DFT results

tetragonal MgZn2Te3 (P-4m2) / evGW0@PBEsol / calculated minimum vertical band gap: 2.640 eV
bct Si (I4/mmm) / SCAN0 / calculated minimum vertical band gap: 1.763 eV; vs experiment: Si (Fd-3m): smallest direct gap 3.4 eV (300 K)
trigonal Ga6N5As (P31m) / r2SCAN meta-GGA / calculated minimum vertical band gap: 1.440 eV
monoclinic MgB2SeS3 (Cm), biaxially strained by +1.5% in the (100) plane / mBJ / calculated minimum vertical band gap: 3.203 eV
cubic Ba4Te3Se (Pm-3m) / evGW@r2SCAN / calculated minimum vertical band gap: 3.173 eV
triclinic In2P2S2Te5Se (P1), uniaxial ε_[010] = +1%, ε_⊥ = 0 / DD-RSH-CAM / calculated minimum vertical band gap: 1.569 eV
rhombohedral AlBP2 (R3m) / r2SCANh / calculated minimum vertical band gap: 2.457 eV
trigonal Zr2TiS2Se4 (P3m1) / HSE06+D3(BJ) / calculated minimum vertical band gap: 0.619 eV
orthorhombic Li2SiS3 (Cmc2_1), under 2 GPa pressure / GW (G0W0 from HSE06) / calculated minimum vertical band gap: 5.393 eV
27R-SiC (R3m), uniaxial strain ∥ [0001]: +1% / HSE06 hybrid DFT / calculated minimum vertical band gap: 4.232 eV; vs experiment: unstrained SiC (3C, F-43m): smallest direct gap 6.0 eV (298 K)
BeO (P42/mnm), +2% biaxial strain in the (110) plane, other dimensions held / evGW@r2SCAN / calculated minimum vertical band gap: 10.64 eV; vs experiment: unstrained BeO (P63mc): band gap 10.59 eV (ground-state structure, not zinc-blende)
hexagonal TeAsCl (P6_3mc), uniaxial strain ∥ [1-100]: +2.4% / HSE06+D3 / calculated minimum vertical band gap: 1.756 eV / E(ε) − E(0): 3.157 meV per atom / applied uniaxial stress (σ > 0 for tension): 1.622 GPa
rhombohedral ScAsS3 (R3c) / HSE06 hybrid DFT / calculated minimum vertical band gap: 2.607 eV
HfS3 (P21/m), -4.5% uniaxial strain along [010], other dimensions held / HSE06+D3(BJ) / calculated minimum vertical band gap: 1.575 eV; vs experiment: HfS3 (monoclinic ZrSe3-type, P21/m): smallest direct gap 2.3 eV (nanostructure, UV-vis-NIR absorption)
tetragonal NaHg2GaS4 (I-42m), at the lattice parameters of AgHg2GaS4 / r2SCAN0+SOC / calculated minimum vertical band gap: 2.821 eV
SrNb2S6 (C2/m) / r2SCAN meta-GGA / calculated minimum vertical band gap: 1.322 eV